Within GFN1-xTB (tight binding), In4PAs3 (Pmm2) (under biaxial strain of +3.6% in the (001) plane, other dimensions fixed) (remark: without LO-TO splitting) is found to have a highest Γ-point phonon frequency of 292 cm-1.
VGeO4 (I41md) was studied in PET-OMat-S (machine-learned potential) (remark: without LO-TO splitting), where its highest Γ-point phonon frequency equals 755 cm-1.
CuAl (Pm-3m) was studied in EAM (force field) (remark: without LO-TO splitting), where its highest Γ-point phonon frequency equals 240 cm-1.
SnSi4Ge5 (I-4m2) (under biaxial strain of -3.6% in the (001) plane, other dimensions fixed) was studied in GFN1-xTB (tight binding) (remark: without LO-TO splitting), where its highest Γ-point phonon frequency equals 399 cm-1.
Ru2Ir3Si10 (I4/mmm) was studied in PET-OMat-S (machine-learned potential) (remark: without LO-TO splitting), where its highest Γ-point phonon frequency equals 371 cm-1.
Within PET-MAD-S 1.6 (machine-learned potential), TiO2-II (Pbcn) (+1% uniaxial strain along [001], other dimensions held) (remark: without LO-TO splitting) is found to have a highest Γ-point phonon frequency of 790 cm-1. In the lab, unstrained TiO2 (rutile, P42/mnm) shows a highest zone-centre phonon of 826 cm⁻¹ (Raman-active B2g mode).
zinc silicon nitride (P3m1) (ε_[0001] = +0.5%, uniaxial) was studied in DFT (PBEsol) (remark: without LO-TO splitting), where its highest Γ-point phonon frequency equals 996 cm-1.
Within PET-OMat-S (machine-learned potential), Ag3AuCl4 (I4/mmm) (remark: without LO-TO splitting) is found to have a highest Γ-point phonon frequency of 174 cm-1.
Within DFT (PBE), Al2PAs (R3m) (remark: without LO-TO splitting) is found to have a highest Γ-point phonon frequency of 408 cm-1.
Within DFT (r2SCAN), wurtzite cadmium telluride (P63mc) (remark: without LO-TO splitting) is found to have a highest Γ-point phonon frequency of 143 cm-1. As measured, CdTe (F-43m) has a highest zone-centre phonon of 141 cm⁻¹ (Raman scattering).
L10 titanium aluminide (ε_[100] = -1%, uniaxial) was studied in DFT (PBE) (remark: without LO-TO splitting), where its highest Γ-point phonon frequency equals 297 cm-1.
Within DFT (LDA), boron antimonide (P3m1) (remark: without LO-TO splitting) is found to have a highest Γ-point phonon frequency of 572 cm-1.